Calculated properties

1. Hf2SnSSe5 (P3m1), +0.8% uniaxial strain along [11-20]: rVV10 (remark: without LO-TO splitting) highest zone-center phonon 278 cm⁻¹
2. PbZn3Se3Te (Pmm2, #25): r²SCAN (remark: without LO-TO splitting) highest zone-center phonon 212 cm⁻¹
3. CsKAs2O4 (C2): r²SCAN (remark: without LO-TO splitting) highest zone-center phonon 706 cm⁻¹
4. Zr8Pt2AgAu (I4/mmm, #139), under biaxial strain of -2.4% in the (100) plane, other dimensions fixed: EAM (force field) (remark: without LO-TO splitting) highest zone-center phonon 207 cm⁻¹
5. Rh2CuV (Fm-3m): PET-MAD-S 1.6 (machine-learned potential) (remark: without LO-TO splitting) highest zone-center phonon 219 cm⁻¹
6. Cd4Hg2STe5 (P3m1, #156): Stillinger-Weber (force field) (remark: without LO-TO splitting) highest zone-center phonon 309 cm⁻¹
7. ZrTiSe4 (P2/m, #10): BEEF-vdW (remark: doubtful: it relaxed to a cell whose proportions differ from the given one's by over 8%; without LO-TO splitting) highest zone-center phonon 268 cm⁻¹
8. Sb2SSeTe (P2_1/m, #11): MACE-MPA-0+D3(BJ) (machine-learned potential) (remark: without LO-TO splitting) highest zone-center phonon 234 cm⁻¹
9. ZrMo2C (Cmmm, #65): PET-OMat-S (machine-learned potential) (remark: without LO-TO splitting) highest zone-center phonon 643 cm⁻¹
10. Cu2Pt3 (P-3m1, #164): PBEsol (remark: without LO-TO splitting) highest zone-center phonon 255 cm⁻¹
11. NiAg2Si (I4/mmm): HSE06 (remark: without LO-TO splitting) highest zone-center phonon 221 cm⁻¹
12. Sr3CaSe8 (P2, #3), uniaxial strain ε = +0.8% along [001]: HSE06 (remark: without LO-TO splitting) highest zone-center phonon 263 cm⁻¹
13. γ-Ge3N4 (Fd-3m), +3% uniaxial strain along [111], other dimensions held: PBEsol (remark: without LO-TO splitting) highest zone-center phonon 790 cm⁻¹; vs experimental value: unstrained Ge3N4 (Fd-3m): highest zone-centre phonon 854 cm⁻¹ (polycrystal, Raman)
14. CaLaPdAg (Amm2, #38): MACE-MPA-0 (machine-learned potential) (remark: without LO-TO splitting) highest zone-center phonon 163 cm⁻¹
15. CaCuO2 (P4/mmm), +2% biaxial strain in the (100) plane: SOGGA (remark: without LO-TO splitting) highest zone-center phonon 641 cm⁻¹; vs experimental value: CaCuO2 (infinite-layer, P4/mmm): highest zone-centre phonon 573 cm⁻¹ (film, 300 K, infrared reflectivity)
16. LaZr3Al8 (P3m1, #156): PET-OMat-S (machine-learned potential) (remark: without LO-TO splitting) highest zone-center phonon 434 cm⁻¹
17. Sr2MgO2ClBr (I4mm): PBEsol (remark: without LO-TO splitting) highest zone-center phonon 543 cm⁻¹
18. Ti6Al2C (P4/mmm, #123): HSE06 (remark: without LO-TO splitting) highest zone-center phonon 713 cm⁻¹
19. Ca2AuP (Fm-3m, #225): PBEsol (remark: without LO-TO splitting) highest zone-center phonon 201 cm⁻¹
20. MgBe2Se3 (Cc, #9): PET-OMAD-S (machine-learned potential) (remark: without LO-TO splitting) highest zone-center phonon 514 cm⁻¹
21. AlB2 (P6/mmm), -1% uniaxial strain along [0001]: PBEsol (remark: without LO-TO splitting) highest zone-center phonon 989 cm⁻¹; vs experimental value: unstrained AlB2 (hexagonal AlB2-type, P6/mmm): highest zone-centre phonon 980 cm⁻¹ (Raman scattering)
22. CaY2S3O (Cm, #8): HSE06 (remark: without LO-TO splitting) highest zone-center phonon 407 cm⁻¹
23. InGaAlVAs4 (Pm, #6), uniaxial strain ε = +0.8% along [100]: SevenNet-0 (machine-learned potential) (remark: without LO-TO splitting) highest zone-center phonon 285 cm⁻¹
24. AuSn2Sb (R3m, #160): PET-OMAD-S (machine-learned potential) (remark: without LO-TO splitting) highest zone-center phonon 128 cm⁻¹
25. pyrochlore Lu2Zr2O7 (Fd-3m): PBEsol (remark: without LO-TO splitting) highest zone-center phonon 774 cm⁻¹
26. hexagonal-diamond Ge (P63/mmc), -2% uniaxial strain along [1-100]: r²SCAN (remark: without LO-TO splitting) highest zone-center phonon 301 cm⁻¹; vs experimental value: unstrained Ge (4-layer polytype, P63/mmc): highest zone-centre phonon 299 cm⁻¹ (powder, Raman)
27. Sn3Ge2C (I-4m2, #119), uniaxial strain ε = -1% along [001]: PET-OMAD-S (machine-learned potential) (remark: without LO-TO splitting) highest zone-center phonon 447 cm⁻¹
28. LaCu2Zn2 (I4/mmm, #139): r²SCAN (remark: without LO-TO splitting) highest zone-center phonon 185 cm⁻¹
29. Mn2Ge (P63/mmc): PBEsol (remark: without LO-TO splitting) highest zone-center phonon 306 cm⁻¹
30. wurtzite GaP (P6_3mc, #186), under an applied pressure of 1 GPa: PBEsol+D4 (remark: without LO-TO splitting) highest zone-center phonon 382 cm⁻¹; vs experimental value: GaP (zincblende, F-43m) at ambient pressure: highest zone-centre phonon 365 cm⁻¹ (quoted experimental phonon frequency)
31. InTe-II: PBEsol (remark: without LO-TO splitting) highest zone-center phonon 89 cm⁻¹
32. In4GaP4As (Imm2): GFN1-xTB (tight binding) (remark: without LO-TO splitting) highest zone-center phonon 356 cm⁻¹